| Formula | Space group | System | observed | Theory | Remark | V/N [A^3/atom] |
|---|---|---|---|---|---|---|
| CaAl2TiO6 | P4/mmm | - | - | MACE-MPA-0 (machine-learned potential) | - | 9.8 |
| niobium(IV) oxide | C2/m | +0.75% (001) biaxial strain | unstrained NbO2 (I41/a): volume 11.69 Å³/atom (diffraction) | DFT-PBE | - | 13.9 |
| beta-tetrabromosilane | - | - | volume 33.91 Å³/atom (147 K, diffraction) | rev-vdW-DF2 | - | 32.7 |
| Li2GaInO4 | C2/m | - | - | DFT-PBEsol | - | 9.9 |
| In2Ga2P3As | Pmm2 | -1% uniaxial strain parallel to [100] | - | DFT (LDA) | - | 22.7 |
| InAl2P3 | P3m1 | - | - | PET-MAD-S 1.6 (machine-learned potential) | - | 22.2 |
| TaZrCN | P3m1 | +2.4% uniaxial strain along [1-100] | - | PET-OMat-S (machine-learned potential) | - | 12.2 |
| NbVN2 | P3m1 | - | - | DFT-PBE | - | 12.0 |
| ordered CdSe0.5Te0.5 | P3m1 | - | - | Stillinger-Weber (force field) | - | 30.7 |
| MnFePtPd | P4mm | - | - | DFT-r2SCAN | not the ground state | 14.6 |
| rock-salt protactinium mononitride | - | - | - | revTPSS | - | 15.0 |
| defect chalcopyrite HgAl2Se4 | I-4 | +1.5% biaxial strain in the (110) plane | unstrained HgAl2Se4 (I-4): volume 24.99 Å³/atom (diffraction) | DFT-PBEsol | - | 25.9 |
| TaW2Mo | P2/m | -2% uniaxial strain parallel to [010] | - | DFT-PBE | - | 16.3 |
| RhAgCu4 | Cm | - | - | DFT-PBE | - | 13.4 |
| Hf2TiVO8 | Cm | -1% (100) biaxial strain | - | SevenNet-0 (machine-learned potential) | - | 13.3 |
| tetragonal InTe | I4/mcm | - | InTe (Fm-3m): volume 29.22 Å³/atom (diffraction) | PET-OMAD-S (machine-learned potential) | - | 30.6 |
| InGaPSb | R3m | +1.5% uniaxial strain parallel to [11-20] | - | DFT-PBE | - | 28.9 |
| Cd2Hg3Se2Te3 | Imm2 | - | - | PET-OMat-S (machine-learned potential) | - | 34.1 |
| BaZrPb2Se7 | Imma | at 3 GPa | - | DFT-PBEsol | - | 28.2 |
| Hf2SnSiO8 | I-4m2 | +2% (100) biaxial strain | - | SevenNet-l3i5 (machine-learned potential) | - | 12.5 |
| 2H-lead diiodide | - | - | volume 41.79 Å³/atom (diffraction) | PBEsol+D3(BJ) | - | 38.4 |
| B2 ScAl | - | - | - | PET-OMat-S (machine-learned potential) | - | 19.3 |
| tin(IV) sulfide | Pa-3 | - | - | PET-OMat-S+D3(BJ) (machine-learned potential) | - | 21.0 |
| TiMoN2 | P-3m1 | +3% uniaxial strain parallel to [1-100] | - | vdW-DF2 | - | 10.8 |